rev-vdW-DF2 gives 3R-MoS<sub>2</sub> (R3m) (under +2.25% shear between [11-20] and [0001]) a computed band gap of 0.8 eV.
rev-vdW-DF2 predicts that Cd1 Ge1 Mg2 S4 (Cm) (biaxially strained by +3% in the (001) plane) has an energy relative to the unstrained cell of 14.28 meV/atom and a mean in-plane stress, positive in tension of 3.810 GPa.
r2SCAN gives C1 Cr1 Ga1 V1 (P6<sub>3</sub>mc) a volume of 11 Å³ per atom.
r2SCAN predicts that GeSi2O6 (C222) (-1.6% biaxial strain in the (001) plane) has a mean electron effective mass of 0.54 electron masses.
LDA gives Sc3 Sn1 (Pm-3m) a density of states within about 0.2 eV of the Fermi level of 1.846 states/eV per atom, a mean Fermi velocity of 1.989 10⁵ m/s, a shear modulus (Hill average) of 37.98 GPa, a Young's modulus (Hill average) of 97.60 GPa, an elastic constant C11 of 110.3 GPa and an elastic constant C12 of 58.26 GPa.
HSE12s predicts that Ag1 Ir6 Pt1 (P4/mmm) has an elastic constant C33 of 483.4 GPa, an elastic constant C44 of 156.0 GPa, a Poisson's ratio (Hill average) of 0.313, a longitudinal speed of sound in a polycrystal of 4.957 km/s, a transverse speed of sound in a polycrystal of 2.588 km/s and an elastic Debye temperature of 354.6 K.
PBEsol predicts that Ta3Co4Ag (P3m1) has a volume of 14 Å³ per atom.
HSE06 gives PbMgS2 (I-42d) a computed smallest direct gap of 2.561 eV and a hole mass (harmonic mean over directions) of 0.734 m_e.
HSE06 gives Cd1 Pb1 Se3 Sn1 (I4mm) a volume of 27 Å³ per atom.
HSE06 predicts that C2 Hf1 Si1 (R3m) has a computed band gap of 1.5 eV.
PBEsol predicts that Fe3 Pt1 (P4/mmm) has a volume of 12 Å³ per atom. When Fe3 Pt1 (Pm-3m) is measured, the volume is 12.97 Å³/atom (diffraction).
rev-vdW-DF2 predicts that ordered Ge<sub>1.5</sub>Si<sub>1.5</sub>C<sub>2</sub> (R3m) (at 2 gigapascals) has a density of states within about 0.2 eV of the Fermi level of 0.215 states/eV per atom.